Q: What does LDA give for a (11-20)-oriented SnGe₄S₂Se₃ surface in #160 (5.9 Å thick film) (remark: doubtful: the cells may differ in a second way, such as a distortion that only some of them made, so their differences needn't come from the stated change)?
A: The computed min. direct gap is 0.650 eV.

Q: What does HSE give for a (010)-oriented CdSnZnO₃ surface in #11 (4.4 Å thick film) (remark: doubtful)?
A: The computed min. direct gap is 2.741 eV.

Q: What does HSE give for the (100) surface of InGa2P3 in C2 (11.8 Å film)?
A: The computed min. direct gap is 1.928 eV.

Task: estimate the r²SCAN result for a (10-11)-oriented hexagonal lanthana surface in #164 (5.9 Å thick film).
Answer: computed min. direct gap 2.356 eV
As measured, La2O3 (C-form, Ia-3) has an optical gap of 5.6 eV (film, onset of strong absorption, UV absorption edge).

Task: estimate the HSE result for Hf₂Ni₂AlSb in #122.
Answer: computed min. direct gap 0.654 eV and harmonic average of the effective mass of holes over crystal directions 0.620 mₑ

Task: estimate the HSE06+D3(BJ) result for WMo4Se10 in Cm.
Answer: computed min. direct gap 2.004 eV and harmonic average of the effective mass of holes over crystal directions 0.812 mₑ
As measured, Mo0.8W0.2Se2 (alloy, P63/mmc) has a smallest direct gap of 1.55 eV (single crystal, 300 K, A exciton transition energy, exciton binding not added, piezoreflectance).

Q: What does HSE12s give for a freestanding sheet of LaBrI₂ in #63 (1-layer)?
A: The computed min. direct gap is 3.539 eV.

Q: What does HSE give for a (010)-oriented InAlTe₃ surface in #14 (4.1 Å thick film)?
A: The computed min. direct gap is 2.475 eV.

Task: estimate the HISS+SOC result for a (001)-oriented wolframite-type gallium niobate surface (4.9 Å thick film).
Answer: computed min. direct gap 5.108 eV

Task: estimate the HSE result for η-uranium(VI) oxide.
Answer: computed min. direct gap 4.080 eV
Measurements on UO3 (P21) find a band gap of 2.17 eV (experimental value quoted from Idriss).

Task: estimate the LDA result for a (010)-oriented InAl₂As₃ surface in #9 (18.5 Å thick film).
Answer: computed min. direct gap 1.162 eV

Q: What does GGA-PBEsol give for a (100)-oriented perovskite calcium hafnium sulfide surface (3.5 Å thick film)?
A: The computed min. direct gap is 0.434 eV.